Calculated properties

1. Li2AuIn (No. 216): r2SCAN unit-cell parameter a 6.479 Å; vs experiment: a = 6.466 Å (diffraction)
2. ZrAu3 (Pmmn), with the a axis shorter than b: RPBE unit-cell parameter a 4.9065 Å, unit-cell parameter b 6.227 Å, lattice parameter c 4.9928 Å; vs experiment: a = 4.802 Å (polycrystal, X-ray Rietveld refinement, on the paper's own axes)
3. HfO2 (polar orthorhombic Pca2₁) doped with Ca on 3.12% of the cation sublattice and charge-balanced by vacancies on 1.56% of O sites, (001) film at +1% biaxial strain, one quasi-random Hf31CaO63 cell: r2SCAN+rVV10 (remark: not checked against measurements) a lattice parameter 5.288 Å, b-axis lattice parameter 5.071 Å, lattice constant c 5.033 Å
4. C14 Laves phase Mg2Cu3Si: r2SCAN unit-cell parameter a 4.9745 Å, lattice parameter c 7.8202 Å; vs experiment: a = 5, c = 7.87 Å (MgZn2 type (C14))
5. GaN (wurtzite), Sc content 12.5% of cation sites, stress-free, one quasi-random Ga42Sc6N48 cell: PBEsol a lattice parameter 3.223 Å, lattice constant c 5.202 Å
6. Gd-substituted AlN in the layered hexagonal phase, kept flat, with Gd at 16.7% cation-site occupancy, clamped to the wurtzite phase's (0001) plane at +1% biaxial strain, one quasi-random Al40Gd8N48 cell: PBEsol (remark: not checked against measurements) a lattice parameter 3.266 Å, lattice constant c 4.642 Å
7. polar orthorhombic (Pca21) Hf0.5Zr0.5O2 with Ti on 6.25% of the cation sites, (111) film at -2% biaxial strain, one quasi-random Hf15Zr15Ti2O64 cell: r2SCAN+rVV10 (remark: not checked against measurements) a lattice parameter 5.193 Å, b-axis lattice parameter 4.983 Å, lattice constant c 5.014 Å
8. wurtzite Al0.75Sc0.25N:Mg (6.25% of cation sites) with compensating N vacancies (2.08% of N sites), stress-free, one quasi-random Al33Sc12Mg3N47 cell: HSE06 (remark: not checked against measurements) a lattice parameter 3.249 Å, lattice constant c 4.991 Å
9. indium- and yttrium-codoped wurtzite AlN, with 12.5% and 12.5% of cation sites occupied, respectively, stress-free, one quasi-random Al36In6Y6N48 cell: HSE06 (remark: not checked against measurements) a lattice parameter 3.244 Å, lattice constant c 5.141 Å
10. Sc-substituted GaN in the layered hexagonal phase, kept flat, with Sc at 8.33% cation-site occupancy, clamped to the wurtzite phase's (0001) plane at 0% biaxial strain, one quasi-random Ga44Sc4N48 cell: r2SCAN (remark: not checked against measurements) a lattice parameter 3.212 Å, lattice constant c 5.085 Å
11. HfO2 (polar orthorhombic Pca2₁) doped with Co on 6.25% of the cation sublattice and charge-balanced by vacancies on 3.12% of O sites, stress-free, one quasi-random Hf30Co2O62 cell: LDA (remark: not checked against measurements) a lattice parameter 5.164 Å, b-axis lattice parameter 4.969 Å, lattice constant c 5.016 Å
12. anatase polymorph of TiO2, (100) film at +0.5% biaxial strain, space group Imma, the ideal anatase cell's axes: LDA (remark: not checked against measurements) unit cell parameter a 3.727 Å, unit cell parameter b 3.761 Å, lattice parameter c 9.509 Å, formula-unit volume 33.32 Å3
13. Y2Ni3Si5 (No. 72), axes c < a < b: r2SCAN unit-cell parameter a 9.553 Å, unit-cell parameter b 11.058 Å, lattice parameter c 5.634 Å; vs experiment: a = 9.565, b = 11.128, c = 5.645 Å (X-ray diffraction, on the paper's own axes)
14. perovskite LaScO3, (111) film at +2% biaxial strain, space group P21/c, pseudocubic axes a ≤ b ≤ c: r2SCAN+rVV10 (remark: not checked against measurements) unit cell parameter a 4.062 Å, unit cell parameter b 4.062 Å, lattice parameter c 4.090 Å, formula-unit volume 67.41 Å3, average cation–anion–cation bond angle between linked octahedra 148.4 °, largest absolute difference between a cell angle and 90° 1.7 °
15. B19 MoRh (Pmma): RPBE (remark: the lattice has imaginary phonons at 295 K in one or more functionals) unit-cell parameter a 4.4507 Å, unit-cell parameter b 2.7666 Å, lattice parameter c 4.8601 Å
16. Al0.75Sc0.25N (wurtzite), Y content 16.7% of cation sites, (0001) film at 0% biaxial strain, one quasi-random Al28Sc12Y8N48 cell: PBEsol (remark: not checked against measurements) a lattice parameter 3.358 Å, lattice constant c 5.026 Å
17. polar orthorhombic (Pca21) Hf0.5Zr0.5O2 with La on 12.5% of the cation sites and Nb on 12.5% of the cation sites, stress-free, one quasi-random Hf12Zr12La4Nb4O64 cell: PBEsol (remark: not checked against measurements) a lattice parameter 5.294 Å, b-axis lattice parameter 5.101 Å, lattice constant c 5.128 Å
18. polar orthorhombic (Pca21) HfO2 with In on 12.5% of the cation sites and Nb on 12.5% of the cation sites, stress-free, one quasi-random Hf24In4Nb4O64 cell: r2SCAN (remark: not checked against measurements) a lattice parameter 5.260 Å, b-axis lattice parameter 5.020 Å, lattice constant c 5.064 Å
19. Lu5Pb3 (No. 193): r2SCAN unit-cell parameter a 8.804 Å, lattice parameter c 6.442 Å
20. layered hexagonal (held flat) Al0.83Sc0.17N with compensating vacancies on 2.08% of the cation sites and compensating vacancies on 2.08% of the N sites, stress-free, one quasi-random Al39Sc8N47 cell: r2SCAN a lattice parameter 3.356 Å, lattice constant c 4.250 Å
21. In/Sb co-substituted rutile TiO2 (4 In and 4 Sb per 8 f.u., each replacing one Ti), lowest arrangement found, stress-free, space group P-421m, the ideal rutile cell's axes a ≤ b: LDA (remark: not checked against measurements) unit cell parameter a 4.727 Å, unit cell parameter b 4.727 Å, lattice parameter c 3.219 Å, formula-unit volume 35.96 Å3
22. polar orthorhombic (Pca21) ZrO2 with Nd on 12.5% of the cation sites and compensating vacancies on 3.12% of the O sites, stress-free, one quasi-random Zr28Nd4O62 cell: PBEsol (remark: not checked against measurements; the polar phase is strongly distorted) a lattice parameter 5.239 Å, b-axis lattice parameter 5.120 Å, lattice constant c 5.161 Å
23. AlN (wurtzite), Cr content 33.3% of cation sites, stress-free, one quasi-random Al32Cr16N48 cell: PBEsol (remark: not checked against measurements) a lattice parameter 3.146 Å, lattice constant c 4.984 Å
24. Pt2CdZn (P4/mmm): r2SCAN unit-cell parameter a 2.9251 Å, lattice parameter c 7.2689 Å; vs experiment: a = 2.9, c = 7.24 Å (Guinier powder diffraction)
25. Al0.75Sc0.25N in the sodium chloride structure with Hf occupying 8.33% of the cation positions and C occupying 8.33% of the anion positions, stress-free, one quasi-random Al32Sc12Hf4C4N44 cell: PBEsol (remark: not checked against measurements) a lattice parameter 4.239 Å
26. scandium-doped wurtzite AlN, 50% of cation sites, column-ordered along the c direction, stress-free, Al24Sc24N48 cell: HSE06 a lattice parameter 3.365 Å, lattice constant c 4.905 Å
27. ZnO (wurtzite), Mg content 16.7% of cation sites, (0001) film at +2% biaxial strain, one quasi-random Zn40Mg8O48 cell: r2SCAN+rVV10 (remark: not checked against measurements) a lattice parameter 3.296 Å, lattice constant c 5.060 Å
28. NaCl-type Al0.83Sc0.17N with Ga substituting 50% of the cations, stress-free, one quasi-random Ga24Al16Sc8N48 cell: LDA a lattice parameter 4.180 Å
29. polar orthorhombic (Pca21) HfO2 with uncompensated vacancies on 1.56% of the O sites, (111) film at 0% biaxial strain, Hf32O63 cell: LDA (remark: not checked against measurements) a lattice parameter 5.179 Å, b-axis lattice parameter 4.976 Å, lattice constant c 4.988 Å
30. Ni2In3 (No. 164): PBEsol unit-cell parameter a 4.3597 Å, lattice parameter c 5.2633 Å; vs experiment: a = 4.387, c = 5.295 Å (diffraction)
31. perovskite-type SrTiO3, (001) film clamped to the lattice of SrMoO3, space group Ima2, pseudocubic axes a ≤ b: PBEsol (remark: not checked against measurements) unit cell parameter a 3.951 Å, unit cell parameter b 3.951 Å, lattice parameter c 3.844 Å, formula-unit volume 60.02 Å3, average cation–anion–cation bond angle between linked octahedra 168.6 °
32. polar orthorhombic (Pca21) Hf0.5Zr0.5O2 with Gd on 6.25% of the cation sites and compensating vacancies on 1.56% of the O sites, (001) film at -3% biaxial strain, one quasi-random Hf15Zr15Gd2O63 cell: LDA (remark: not checked against measurements) a lattice parameter 5.056 Å, b-axis lattice parameter 4.865 Å, lattice constant c 5.160 Å